Calculated properties

Rb2TeS2 (Cmc21) was studied in PBEsol, where its transverse speed of sound in a polycrystal equals 1.716 km/s and its elastic Debye temperature equals 181.0 K.
Hg1 Mg2 Te5 Zn2 (R3m) (at p = 2 GPa) was studied in PBEsol, where its lowest optical phonon at the zone centre (negative if imaginary) equals 13.22 cm⁻¹.
Within PBEsol, Cd3 Hg2 S3 Te2 (R3m) is found to have an energy of formation of -0.36 eV/atom.
MoPt2-type VNi2 (+2% [001] uniaxial strain) was studied in MEAM (force field) (remark: doubtful: it relaxed to a cell whose proportions differ from the given one's by over 8%), where its lowest optical phonon at the zone centre (negative if imaginary) equals 218.1 cm⁻¹.
H1 S1 Y1 (P-6m2) (-1.6% equibiaxial strain in (11-20)) was studied in PBEsol on HSE06 bands+SOC, where its electron mobility at 300 K (mean over directions) equals 310.8 cm²/(V s), its electron mobility at 300 K (in the strained plane, on average) equals 287.5 cm²/(V s), its electron mobility at 300 K (normal to the strained plane) equals 357.5 cm²/(V s), its hole mobility at 300 K (mean over directions) equals 395.3 cm²/(V s), its hole mobility at 300 K (in the strained plane, on average) equals 335.8 cm²/(V s) and its hole mobility at 300 K (normal to the strained plane) equals 514.3 cm²/(V s).
K1 La1 Te2 (R-3m) was studied in HSE06, where its calculated smallest direct gap equals 2.866 eV.
Within PBEsol, BaPdTe (F-43m) is found to have a lowest optical phonon at the zone centre (negative if imaginary) of 55.09 cm⁻¹.
Within PET-MAD-S 1.6 (machine-learned potential), Zn5SSe3Te (R3m) is found to have a shear modulus (Hill average) of 29.72 GPa, a Young's modulus (Hill average) of 76.48 GPa, an elastic constant C11 of 105.0 GPa, an elastic constant C12 of 39.37 GPa, an elastic constant C13 of 33.52 GPa and an elastic constant C33 of 114.4 GPa.
Within r²SCAN+rVV10, As1 Pd1 Y1 (P6_3mc) is found to have a density of states within about 0.2 eV of the Fermi level of 0.275 states/eV per atom.
CoMo3 (Immm) was studied in PBEsol, where its Poisson's ratio (Hill average) equals 0.342, its longitudinal speed of sound in a polycrystal equals 6.082 km/s, its transverse speed of sound in a polycrystal equals 2.980 km/s and its elastic Debye temperature equals 411.4 K.
Within PET-OMat-S (machine-learned potential), chalcopyrite CuInSe2 (I-42d) (at 1 GPa) is found to have a mean lattice thermal conductivity at 300 K of 5.762 W/(m K), a lattice thermal conductivity across the c axis at 300 K of 5.693 W/(m K), a lattice thermal conductivity along the c axis at 300 K of 5.900 W/(m K) and a mean lattice thermal conductivity at 300 K with a single isotope of each element of 5.796 W/(m K). Experimentally, CuInSe2 (I-42d) at ambient pressure has a thermal conductivity of 5 W/(m K) (polycrystal, 295 K, less the electrons' part, laser flash) and a thermal conductivity of 3.7 W/(m K) (298 K). Experimentally, CuInSe2 (chalcopyrite, I-42d) at ambient pressure has a thermal conductivity of 3.7 W/(m K) (300 K).
Within PBEsol, Cd1 Hg2 S4 Zn1 (P3m1) is found to have a volume of 23.6 Å³/atom.
Bi1 F1 O1 (P3m1) was studied in HSE06+D3 (remark: without LO-TO splitting), where its top optical phonon equals 365 cm-1.
F6 Ge1 Li2 (P-31m) (with the lattice vectors of Li2SnF6) was studied in r2SCAN (remark: doubtful: two programs disagree under PBEsol), where its lowest optical phonon at the zone centre (negative if imaginary) equals 73.49 cm⁻¹.
Co1 Cu1 Ru2 (R-3m) was studied in PBEsol, where its lowest optical phonon at the zone centre (negative if imaginary) equals 99.73 cm⁻¹.
ScZnAlO4 (R3m) was studied in r2SCAN, where its lattice constant a equals 3.217 Å, its lattice constant c equals 25.27 Å, its density equals 4.429 g/cm³ and its mean distance to the nearest neighbour equals 1.926 Å.
Within DD-RSH-CAM, O2 Sr1 (Cmcm) (+2% equibiaxial strain in (001)) is found to have a calculated band gap of 7.15 eV.
Within r²SCAN+D3(BJ), Ag2 Ba1 S1 Se3 Si1 (Cm) is found to have a volume of 24.9 Å³/atom.
Within WC, Ta1 W3 (Immm) is found to have a density of states within about 0.2 eV of the Fermi level of 0.378 states/eV per atom and a mean Fermi velocity of 7.735 10⁵ m/s.
Within MS-PBEl, infinite-layer CaCuO2 (+0.8% equibiaxial strain in (110)) is found to have a volume of 12.3 Å³/atom.
Al1 La1 Se2 (Pmn2_1) was studied in HSE06, where its density equals 5.551 g/cm³, its mean distance to the nearest neighbour equals 2.693 Å, its lattice constant a equals 4.153 Å, its lattice constant b equals 7.834 Å, its lattice constant c equals 5.954 Å and its mean distance from the Al site to its first shell of neighbours equals 2.444 Å.
O6 Ra2 Sn1 Zr1 (Fm-3m) (+2% equibiaxial strain in (001)) was studied in HSE06, where its calculated smallest direct gap equals 5.195 eV.
Within PET-OMAD-S (machine-learned potential), Al1 As2 In2 N1 (I-4m2) is found to have an energy of formation of -0.09 eV/atom.
Within Stillinger-Weber (force field), ordered HgSe0.25Te0.75 (Pm) is found to have a bulk modulus of 44 GPa.